Simulation summary

Within r²SCAN, Sn at the Ga position in AlGaIn₂O₆ (No. 146) (1 in every 4 substituted) is found to have a calculated largest energy gap near the Fermi level of 2.397 eV and a calculated E_LUMO − E_HOMO of 0.000 eV.
Ge at the Bi position (3-fold site) in α-Bi₂O₅Se (1 in every 8 substituted) was studied in HSE06@PBE (remark: doubtful), where its calculated largest energy gap near the Fermi level equals 1.610 eV.
Within PBEsol0, Sb at the As position (site 2 of 5) in As₅In₆P (No. 156) (1 in every 20 substituted) is found to have a calculated largest energy gap near the Fermi level of 0.919 eV and a calculated E_LUMO − E_HOMO of 0.919 eV.
Within LDA, an ultrathin sheet of hafnium disulfide is found to have a calculated largest energy gap near the Fermi level of 1.041 eV and a calculated E_LUMO − E_HOMO of 1.041 eV.
Within PBE0, C at the N position in boron nitride (No. 119) (doped at 1 in 16, biaxially strained by -2% in the (001) plane) is found to have a calculated largest energy gap near the Fermi level of 4.836 eV and a calculated E_LUMO − E_HOMO of 0.000 eV. Experimentally, undoped BN (phase not stated) has a band gap of 6.4 eV (300 K, indirect).
Within r²SCAN, H substituting for O (5-fold site) in RbNa2BO3 (Pmmn) (8.33% H) (remark: doubtful) is found to have a calculated largest energy gap near the Fermi level of 3.444 eV.
Within HSEsol, N substituting for O (site 2 of 6) in MgZnO2 (P3m1) (4.17% N) is found to have a calculated largest energy gap near the Fermi level of 1.761 eV, a calculated E_LUMO − E_HOMO of 0.000 eV, a total magnetization of the cell of 1 Bohr magnetons and a highest spin magnetic moment among all atomic sites of 0.462 Bohr magnetons. As measured, Mg0.5Zn0.5O (alloy) has a band gap of 4.5 eV (film).
GeSi₉ (No. 82) was studied in PBEsol, where its calculated largest energy gap near the Fermi level equals 0.462 eV and its calculated E_LUMO − E_HOMO equals 0.462 eV.
MoSe₄W (No. 187) was studied in LDA (VWN), where its calculated largest energy gap near the Fermi level equals 0.737 eV and its calculated E_LUMO − E_HOMO equals 0.737 eV. Experiment gives Mo0.5W0.5Se2 (monolayer, P63/mmc) an optical gap of 1.57 eV (monolayer, 300 K, photoluminescence).
CsFeS₂ (No. 44) was studied in B3LYP, where its calculated largest energy gap near the Fermi level equals 2.742 eV, its calculated E_LUMO − E_HOMO equals 2.742 eV and its highest spin magnetic moment among all atomic sites equals 3.429 Bohr magnetons.
GeO₈Sn₃ (No. 71) was studied in r²SCAN, where its calculated largest energy gap near the Fermi level equals 1.716 eV and its calculated E_LUMO − E_HOMO equals 1.716 eV.
Neutral Cr on the Cd site in spinel cadmium chromium sulfide (No. 227) (28-atom supercell) was studied in PBEsol0 (remark: doubtful), where its calculated largest energy gap near the Fermi level equals 1.779 eV. Experimentally, undoped CdCr2S4 (Fd-3m) has an optical gap of 1.57 eV (optical absorption edge at room temperature).
Within MS2, a neutral Cu vacancy in CuInSSe (Pmm2) (32-atom cell) is found to have a calculated largest energy gap near the Fermi level of 0.336 eV and a calculated E_LUMO − E_HOMO of 0.000 eV. Experimentally, undoped CuInSSe (alloy, I-42d) has a band gap of 1.2 eV.
CdLi₂P₂Zn (No. 115) was studied in LDA, where its calculated largest energy gap near the Fermi level equals 0.750 eV and its calculated E_LUMO − E_HOMO equals 0.750 eV.
Within rSCAN, a neutral O vacancy in quartz-type germanium dioxide (27-atom supercell) is found to have a calculated largest energy gap near the Fermi level of 3.983 eV and a calculated E_LUMO − E_HOMO of 3.983 eV. In experiments on undoped GeO2 (hexagonal, quartz type, P3121), the band gap is 6.6 eV.
Within HSE06, a neutral Se-on-Te antisite in Cd4S2SeTe (Pm) (32-atom cell) is found to have a calculated largest energy gap near the Fermi level of 1.362 eV and a calculated E_LUMO − E_HOMO of 1.362 eV.